Calculated properties

We ran SevenNet-0+D3(BJ) (machine-learned potential) on Na3InP2O8 (C2/m) and found that its ΔH_f is -2.27 eV/atom.
We ran r2SCAN meta-GGA on rhombohedral NiV₃Ti₂ (R-3m) and found that its electronic DOS in a window of about ±0.2 eV centered on the Fermi energy is 0.882 states/eV per atom.
We ran MACE-MPA-0 (machine-learned potential) on tetragonal aluminum niobate (I4₁md) (shear strain of +0.75% between the [001] and [100] directions) and found that its strain-induced change in total energy is 0.195 meV/atom and its τ_shear is 0.780 GPa.
Experimentally, GeTe (Fm-3m) has a volume of 27.27 Å³/atom (diffraction). We ran HISS+SOC on α-germanium telluride and found that its V/N is 27.9 Å³/atom.
When monoclinic AgScSSe (Cm) (under biaxial strain of -3% in the (010) plane, other dimensions fixed) is calculated with GGA-PBEsol, the strain-induced change in total energy is 20.56 meV/atom and the average in-plane stress (σ_xx + σ_yy)/2 (tensile > 0) is -5.929 GPa.
When rhombohedral CuBaGe₂ (R-3m) (cell parameters taken from BaPdGe₂) is calculated with HSE06 hybrid DFT, the computed energy band gap is 0.00 eV.
We ran HSE06 hybrid DFT on Os3As2 (P-3m1) (+4.5% shear strain between [0001] and [11-20]) and found that its electronic DOS in a window of about ±0.2 eV centered on the Fermi energy is 0.466 states/eV per atom, its strain-induced change in total energy is 10.72 meV/atom and its τ_shear is 5.274 GPa.
When tetragonal Fr₂AsOClF₄ (I4mm) is calculated with PET-MAD-S 1.6 (machine-learned potential) (remark: doubtful: the cell and its end members may not have kept one structure), the mixing energy relative to Fr₂AsOF₅ and Fr₂AsOCl₅ in the I4mm structure is 28.97 meV/atom.